First-principles data

HSE06 hybrid DFT gives tetragonal Ba₂MgS₂Br₂ (I4/mmm, tetragonal) (+3.6% biaxial strain in the (001) plane) a calculated band gap of 3.70 eV.

DFT (PBEsol) gives PtSi4 (Ccce) (at 7.5 GPa) a density of states within about 0.2 eV of the Fermi level of 0.110 states/eV per atom.

HSE06 hybrid DFT gives Ag2CuAl (P4/mmm) (remark: doubtful: it relaxed to a cell whose proportions differ from the given one's by over 8%) a density of states within about 0.2 eV of the Fermi level of 0.228 states/eV per atom, a mean Fermi velocity of 13.24 10⁵ m/s, an elastic constant C11 of 145.9 GPa, an elastic constant C12 of 63.96 GPa, an elastic constant C13 of 110.1 GPa and an elastic constant C33 of 100.5 GPa.

PBEsol+D3 gives hexagonal Bi₂Ge₃O₉ (P6₃/m, hexagonal) (-1.2% biaxial strain in the (11-20) plane) a calculated smallest direct gap of 2.944 eV.

PBEsol+DMFT predicts that cubic RhPtAgAl (F4̄3m, cubic) has a largest lasting moment of a d shell in the paramagnet of 0.110 μB, a largest instantaneous moment of a d shell of 1.175 μB and a mass enhancement of the quasiparticles of 1.116.

RS-DDH+SOC predicts that PbZrO3 (Amm2) (+4.5% shear strain between [100] and [010]) has a calculated band gap of 3.63 eV.

PET-OMAD-S (machine-learned potential) gives tetragonal CaGeAs₂ (I4̄2d, tetragonal) (at 0.5 GPa) an elastic constant C11 of 116.7 GPa, an elastic constant C12 of 46.53 GPa, an elastic constant C13 of 33.11 GPa, an elastic constant C33 of 35.45 GPa and an elastic constant C44 of 10.21 GPa.

DD-RSH-CAM predicts that GaAl3P2As2 (Amm2) has a calculated band gap of 1.93 eV.

PET-OMat-S (machine-learned potential) gives Sn3P4 (P-43m) a bulk modulus of 39 GPa.

TM gives tetragonal MnFeSe₂ (P4̄m2, tetragonal) (+3% uniaxial strain along [001]) a net moment of 0.92 μB per atom.

EAM (force field) predicts that Ti3Mg (Pm-3m) has a volume of 19.0 Å³ per atom.

MS-PBEl predicts that ScAgS2 (P3m1) has an energy of formation of -1.23 eV per atom.

r²SCAN+D3(BJ) gives 4H-GaSe a calculated band gap of 1.48 eV. In the lab, GaSe (P63mc) shows a band gap of 2.3 eV (film, 3 layers, 77 K, scanning tunnelling spectroscopy).

DFT (PBEsol) predicts that YHfPt2 (P4/mmm) has an elastic Debye temperature of 210.4 K.

DFT (PBEsol) predicts that YCuSn2S4 (P2/m) has an energy of formation of -0.80 eV per atom.

SCAN predicts that Ge (P63/mmc) has a density of states within about 0.2 eV of the Fermi level of 0.421 states/eV per atom and a mean Fermi velocity of 13.31 10⁵ m/s.